Calculated properties

DFT (PBEsol) gives rhombohedral ordered GaP0.75Sb0.25 (R3m) (remark: without LO-TO splitting) a highest phonon wavenumber at q = 0 (without LO–TO splitting) of 365 cm^-1.

DFT (r2SCAN) gives orthorhombic CN (Pnnm) ((010) biaxial strain, ε = +2.4%) a longest N bond length in the first coordination shell of 1.492 angstrom and a strain along the (010) plane normal of -1.268 %.

In experiments on GaP (P63mc), the band gap is 2.19 eV (nanostructure, film, 10 K, photoluminescence excitation). B3LYP gives 2H-GaP ((11-20) biaxial strain, ε = +1.5%) a calculated direct band gap of 2.565 eV.

PET-MAD-S 1.6 (machine-learned potential) predicts that CV2 (P-3m1) (+2.4% uniaxial strain along [11-20], other dimensions held) (remark: without LO-TO splitting) has a highest phonon wavenumber at q = 0 (without LO–TO splitting) of 698 cm^-1.

AM05 predicts that tetragonal NiAgPb4 (P4/mmm) has a near-Fermi-level density of states (DOS, window half-width ≈ 0.2 eV) of 0.546 states/eV per atom.

As measured, In (I4/mmm) has a volume of 26.14 Å³/atom (diffraction). BLYP predicts that body-centered tetragonal In (remark: doubtful) has an atomic volume of 31.8 Å³ per atom.

DFT (PBEsol) gives tetragonal RuPd2NiGe2 (P-4m2) (remark: without LO-TO splitting) a highest phonon wavenumber at q = 0 (without LO–TO splitting) of 286 cm^-1.

hybrid DFT (HSE06) gives monoclinic Lu2InSn3O6 (C2/m) a near-Fermi-level density of states (DOS, window half-width ≈ 0.4 eV) of 0.112 states/eV per atom.

N12 predicts that tetragonal Mg4CuSi (I422) has a formation energy from the elements of -0.09 eV/atom.

EAM (force field) predicts that orthorhombic PtAu5 (Cmmm) ((100) biaxial strain, ε = -3.6%) (remark: without LO-TO splitting) has a highest phonon wavenumber at q = 0 (without LO–TO splitting) of 146 cm^-1.

PET-MAD-S 1.6 (machine-learned potential) gives BaB2SiTe6 (P1) a formation energy from the elements of -0.36 eV/atom.

DFT (PBEsol) gives tetragonal Cd4SnSe5 (I4/mmm) (uniaxial [110] strain of -2%) (remark: without LO-TO splitting) a highest phonon wavenumber at q = 0 (without LO–TO splitting) of 161 cm^-1.

DFT (r2SCAN) predicts that trigonal Ga2Al2AsP3 (P3m1) has an atomic volume of 21.0 Å³ per atom.

rMGGAC gives orthorhombic BeHgZnS3 (Imm2) (under biaxial strain of +1.5% in the (100) plane, other dimensions fixed) a calculated energy gap of 2.14 eV.

hybrid DFT (HSE06) gives monoclinic NaLiAu2Pb2Te4 (P2) (-3% strain along the [100] axis, no transverse cell relaxation) a minimum optical phonon frequency ω_min at the Γ point (imaginary modes negative) of 23.03 cm^-1.

PET-MAD-S 1.6 (machine-learned potential) gives wurtzite InP (+1.5% strain along the [1-100] axis, no transverse cell relaxation) an energy relative to the unstrained structure of 1.911 meV/atom and a σ (uniaxial, tension positive) of 1.588 GPa.

hybrid DFT (HSE06) gives monoclinic Cs2SiS3 (C2/m) a calculated energy gap of 4.05 eV.

DFT (PBEsol) predicts that tetragonal MoNiAl2 (P4/mmm) (remark: doubtful: differences from other cells or methods may come from unequal k-meshes, smearings or other settings) has a minimum optical phonon frequency ω_min at the Γ point (imaginary modes negative) of 118.6 cm^-1.

SG4 predicts that monoclinic TaVW2 (P2/m) (constrained to the TaNbW2 lattice) has a near-Fermi-level density of states (DOS, window half-width ≈ 0.2 eV) of 0.983 states/eV per atom and an average band velocity magnitude at EF of 4.166 10⁵ m/s.

DFT (LDA) gives tetragonal Ca2PdH4 (I4/mmm) (remark: doubtful: it includes the strain energy of another functional's geometry) a formation energy from the elements of -0.68 eV/atom.

r2SCAN+SOC gives tetragonal BaCu2AlS4 (I-42m) a near-Fermi-level density of states (DOS, window half-width ≈ 0.2 eV) of 0.487 states/eV per atom.

DSH predicts that InGaSb2Se2 (Pm) has a calculated energy gap of 1.62 eV.

PET-OMAD-S (machine-learned potential) gives trigonal Hg5ZnSe2Te4 (P3m1) a G_VRH of 13.14 GPa, a Young's modulus (Voigt–Reuss–Hill average) of 35.89 GPa, a C11 of 66.52 GPa, a C12 of 34.78 GPa, a C13 of 30.89 GPa and a C33 of 74.05 GPa.

r2SCAN+SOC predicts that tetragonal HfPt2Cu (I4/mmm) has an atomic volume of 15.4 Å³ per atom.

WC gives tetragonal WGe (P4/nmm) an atomic volume of 15.3 Å³ per atom.

PET-OMAD-S (machine-learned potential) gives tetragonal VNb2 (I4/mmm) an atomic volume of 16.0 Å³ per atom.

BLYP predicts that tetragonal CdIn2S4 (I4/m) has a formation energy from the elements of -0.59 eV/atom.

Stillinger-Weber (force field) gives Cd5ZnSSe5 (R3) (-1% biaxial strain in the (0001) plane) an atomic volume of 26.0 Å³ per atom.

DFT (PBEsol) gives tetragonal MgBe2ZnS4 (P-42m) (under biaxial strain of +2% in the (001) plane, other dimensions fixed) a calculated energy gap of 3.09 eV.

Experiment gives Cu3Sn (Cmcm) a volume of 14.28 Å³/atom (293 K, diffraction). DFT (LDA) gives tetragonal Cu3Sn (I4/mmm) an atomic volume of 13.5 Å³ per atom.

DFT (r2SCAN) predicts that Ba3La4O9 (R3) has an atomic volume of 19.8 Å³ per atom.

r2SCAN+D4 predicts that Cd3ZnS3Te (P3m1) (+3% biaxial strain in the (0001) plane, other dimensions held) has an energy relative to the unstrained structure of 16.60 meV/atom and an average in-plane normal stress (+ tensile, − compressive) of 3.225 GPa.